DFT results

DFT-LDA predicts that InAl3C3 [P-6m2, #187] (-1% uniaxial strain along [0001]) has a cell volume per atom of 13.1 A^3/atom.

DFT (PBEsol) predicts that InBP2 [P-4m2, #115] has an elastic stiffness coefficient c44 of 69.11 GPa.

DFT (PBE) predicts that caesium oxide [R-3m, #166] (-1% biaxial strain in the (0001) plane) has a strain perpendicular to the (0001) plane of 0.640 %.

PET-OMat-S (machine-learned potential) gives NaLaSn2S6 [P4/mmm, #123] a lowest q = 0 optical phonon frequency ν_opt (minus sign if imaginary) of -117.1 cm^-1.

DFT-LDA predicts that MgCdZn2O4 [Pmm2] (-1% biaxial strain in the (100) plane) (remark: without LO-TO splitting) has a maximum zone-center phonon frequency (no LO-TO splitting) of 579 cm^-1.

DFT (PBE) gives Ga2PAs [R3m] (on the lattice of In2PAs) a lowest q = 0 optical phonon frequency ν_opt (minus sign if imaginary) of 73.43 cm^-1.

PET-OMat-S+D3(BJ) (machine-learned potential) gives WMoS3Te [P3m1, #156] (+3% biaxial strain in the (0001) plane, other dimensions held) a strain-induced change in total energy of 25.07 meV/atom and a mean in-plane stress σ∥ (positive = tensile) of 6.694 GPa.

DFT (r2SCAN) gives In6Sb5N [P31m] a unit-cell edge length a of 7.675 Å, a cell parameter along the c axis of 7.271 Å, a theoretical density of 5.873 g/cm³, a mean nearest-neighbour distance of 2.551 Å, a minimum first-shell coordination distance d_min of N of 2.195 Å and a largest N–ligand distance in the first coordination shell of 2.227 Å.

DFT (PBEsol) gives AgAu2 [Immm, #71] (-1.5% biaxial strain in the (001) plane) a lowest q = 0 optical phonon frequency ν_opt (minus sign if imaginary) of 72.16 cm^-1.

DFT (PBE) gives B2 ruthenium aluminide a cell volume per atom of 13.6 A^3/atom. In the lab, it shows a volume of 13.39 Å³/atom (diffraction).

DFT (PBEsol) gives CsCl-type ScAg a cell volume per atom of 19.4 A^3/atom. In experiments on ScAg (Pm-3m), the volume is 19.86 Å³/atom (diffraction).

hybrid DFT (HSE06) gives wurtzite aluminum arsenide [P6_3mc, #186] a calculated direct gap Eg,dir of 2.488 eV. Experiment gives AlAs (zincblende, F-43m) a smallest direct gap of 3.14 eV (300 K, transmission).